GaAl2As3 in Cmc2_1 was studied in GFN1-xTB (tight binding), where its volume equals 22.4 Å³/atom.

Sc2Ge2S5 in P-3m1 was studied in DFT (LDA), where its volume equals 19.4 Å³/atom.

Within DFT-PBEsol, RbGaSeTe in Fmmm is found to have a volume of 30.4 Å³/atom.

Within LAK, Sn4RbP3O12 in F-43c is found to have a volume of 18.2 Å³/atom.

SnHfZn2O6 in Cm was studied in DFT-PBE, where its volume equals 12.8 Å³/atom.

Within DFT-PBEsol, stishovite (SiO2) in P42/mnm is found to have a volume of 7.9 Å³/atom. Measurements on it find a volume of 7.76 Å³/atom (diffraction).

SrPtAs in P63/mmc was studied in DFT-PBE, where its volume equals 24.2 Å³/atom.

Within DFT-PBEsol, CdZnSe2 in P-4m2 is found to have a volume of 25.0 Å³/atom.

CrFe3 in Fm-3m was studied in MEAM (force field), where its volume equals 11.8 Å³/atom.

A15 Mo3Al in Pm-3n was studied in PET-OMat-S (machine-learned potential), where its volume equals 15.3 Å³/atom.

Ti4O5 in I4/m was studied in MACE-MPA-0 (machine-learned potential), where its volume equals 10.3 Å³/atom.

Within DFT-PBE, NaSi2N3 in Cmc2_1 is found to have a volume of 10.8 Å³/atom. Experimentally, it has a volume of 10.59 Å³/atom (293 K, diffraction).